Within PBEsol, B3As2Sb in I-4m2 (under biaxial strain of +2% in the (001) plane) is found to have a volume of 15.4 Å³ per atom.
SrPbCu2As2 in P-3m1 was studied in PET-OMat-S (machine-learned potential), where its volume equals 22.3 Å³ per atom.
Within SCAN, SnGe in P-3m1 is found to have a computed band gap of 0.00 eV.
LaTaNbCu2 in I-4m2 was studied in optB88-vdW, where its energy of formation equals 0.16 eV per atom.
Within r2SCAN, CaNiSn2Ge in I4mm is found to have a density of 6.249 g/cm³, a mean distance to the nearest neighbour of 2.582 Å, a lattice constant a of 4.556 Å, a lattice constant c of 10.47 Å and a mean distance from the Ca site to its 17 nearest neighbours of 3.467 Å.
Within BEEF-vdW, Ti2GaN in R-3m is found to have a resistivity times mean free path, ρλ (in the basal plane) of 16.11 10⁻¹⁶ Ω m² and a resistivity times mean free path, ρλ (along c) of 15.42 10⁻¹⁶ Ω m².
TiVSi in P4/nmm was studied in r2SCAN+rVV10 (remark: doubtful: it includes the strain energy of another functional's geometry), where its energy of formation equals -0.73 eV per atom.
Sr4BiTe2Br in I4/mmm was studied in HSEsol (remark: doubtful), where its mean electron mass equals 0.34 electron masses.
Ba2AgCuTe2F2 in P-4m2 (under 4 GPa) was studied in mTASK, where its computed smallest direct gap equals 2.154 eV.
MoB2 in Pmmn was studied in r2SCAN, where its volume equals 9.5 Å³ per atom. In experiments on MoB2 (P6/mmm), the volume is 8.14 Å³/atom (diffraction).
YLuO3 in R32 was studied in PBEsol, where its elastic constant C33 equals 190.1 GPa, its elastic constant C44 equals 70.04 GPa, its Poisson's ratio (Hill average) equals 0.307, its longitudinal speed of sound in a polycrystal equals 5.724 km/s, its transverse speed of sound in a polycrystal equals 3.023 km/s and its elastic Debye temperature equals 419.0 K.
Cs2Al2P2S in C2/m was studied in PBEsol, where its volume equals 27.2 Å³ per atom.
Nb5Mo in Cmmm was studied in r2SCAN (remark: without LO-TO splitting), where its top optical phonon equals 234 cm⁻¹.
Within PBEsol, Ti2AuZn in I4/mmm is found to have a density of states within about 0.2 eV of the Fermi level of 1.114 states/eV per atom, a mean Fermi velocity of 3.867 10⁵ m/s, a shear modulus (Hill average) of 40.21 GPa, a Young's modulus (Hill average) of 110.2 GPa, an elastic constant C11 of 175.4 GPa and an elastic constant C12 of 112.2 GPa.
MgCu2SnSSe3 in Cm was studied in r2SCAN, where its hole mass (harmonic mean over directions) equals 0.258 m_e.
Zr2Pt2GaSb in I-42d (+1.6% axial strain in the [110] direction) was studied in r2SCAN, where its lowest optical phonon at the zone centre (negative if imaginary) equals 96.55 cm⁻¹.